DFT results

MnPd in No. 123, +1.5% uniaxial deformation along [001] by optB86b-vdW => computed energy band gap 0.00 eV
FePd$_{2}$Rh in No. 119 by DFT-LDA => N(E) within ~0.2 eV of E$_{F}$ 1.312 states/eV per atom, average electron speed at the Fermi level 2.532 10⁵ m/s, spin polarization near the Fermi level 10.46 %, maximum site-projected spin moment 2.961 Bohr magnetons, magnetocrystalline anisotropy per atom (positive favours an easy axis over an easy plane) -0.183 meV atom⁻¹, MAE per unit volume (positive for easy-axis anisotropy) -2.203 MJ/m³
Ag$_{7}$AuAl$_{2}$Sb in No. 8 by HSE => N(E) within ~0.4 eV of E$_{F}$ 0.249 states/eV per atom
Cs$_{2}$TeAt$_{6}$ in No. 139 by PET-MAD-S 1.6 (machine-learned potential) (remark: without LO-TO splitting) => ω$_{max}$(Γ) 130 cm⁻¹
Ti8C2N3 in C2/m, +0.75% biaxial strain in the (001) plane by GFN1-xTB (tight binding) => volume per atom 11.6 Å^3/atom
Cs$_{4}$NaLiB$_{2}$P$_{4}$ in No. 8 by r²SCAN => enthalpy of formation -0.56 eV atom⁻¹
ReMo$_{3}$SSe$_{7}$ in No. 6 by rev-vdW-DF2 => volume per atom 20.1 Å^3/atom
Sc$_{2}$InN in No. 166, uniaxial strain ∥ [0001]: +2%, transverse dimensions constant by AM05 => N(E) within ~0.2 eV of E$_{F}$ 0.535 states/eV per atom, average electron speed at the Fermi level 4.401 10⁵ m/s
Hf$_{3}$ZrN$_{2}$Te$_{2}$ in No. 156 by MACE-MPA-0 (machine-learned potential) => enthalpy of formation -1.12 eV atom⁻¹
SbB$_{3}$N$_{4}$ in No. 8 by GFN1-xTB (tight binding) => volume per atom 9.3 Å^3/atom
La$_{3}$GeS$_{2}$ in No. 15 by HSE => N(E) within ~0.4 eV of E$_{F}$ 0.268 states/eV per atom
Hf$_{2}$TaVCr$_{8}$ in No. 115 by MACE-MPA-0 (machine-learned potential) (remark: without LO-TO splitting) => ω$_{max}$(Γ) 289 cm⁻¹
PbPr2Sc2O7 (lead praseodymium scandium oxide) in No. 139 by GGA-PBEsol => N(E) within ~0.4 eV of E$_{F}$ 0.981 states/eV per atom, spin polarization near the Fermi level 97.49 %, maximum site-projected spin moment 1.872 Bohr magnetons
ScPt$_{6}$Bi in No. 123 by r²SCAN => volume per atom 16.8 Å^3/atom
TiPdGe in P-62m, +1% uniaxial strain along [1-100] by r²SCAN => volume per atom 15.6 Å^3/atom [observed: unstrained TiPdGe (P-62m): volume 15.52 Å³/atom (293 K, diffraction)]
Cd$_{3}$STe$_{2}$ in No. 44 by GGA-PBEsol => volume per atom 30.8 Å^3/atom
ZnGa$_{2}$SnN$_{4}$ in No. 6 by r²SCAN => computed energy band gap 0.61 eV
InAl$_{3}$P$_{2}$Sb$_{2}$ in No. 35 by MACE-MPA-0 (machine-learned potential) (remark: without LO-TO splitting) => ω$_{max}$(Γ) 356 cm⁻¹
Bi$_{2}$Se$_{2}$Te in No. 160, (0001) biaxial strain, ε = +3% by GFN1-xTB (tight binding) => E(ε) − E(0) 9.155 meV atom⁻¹, average in-plane stress (σ$_{xx}$ + σ$_{yy}$)/2 (tensile > 0) 1.804 GPa
LiLa$_{2}$AuO$_{2}$S$_{2}$ in No. 115 by DFT-LDA => hole conductivity effective mass (directional harmonic mean) 0.567 m₀
Nb$_{2}$MnTe$_{4}$ in No. 12, collinear up-up-down state by WC => maximum site-projected spin moment 3.695 Bohr magnetons, energy relative to the solution from a ferromagnetic initial guess -17.32 meV per Mn atom
In$_{3}$Ga$_{2}$P$_{3}$Sb$_{2}$ in No. 44 by GGA-PBEsol => volume per atom 26.5 Å^3/atom
Zr$_{3}$TiSe$_{8}$ in No. 65 by sX-LDA => computed direct gap E$_{g}$,dir 0.231 eV
CsLaSTe in No. 160, (0001) biaxial strain, ε = -2.4% by HSE => strain component in the direction normal to (0001) 1.639 %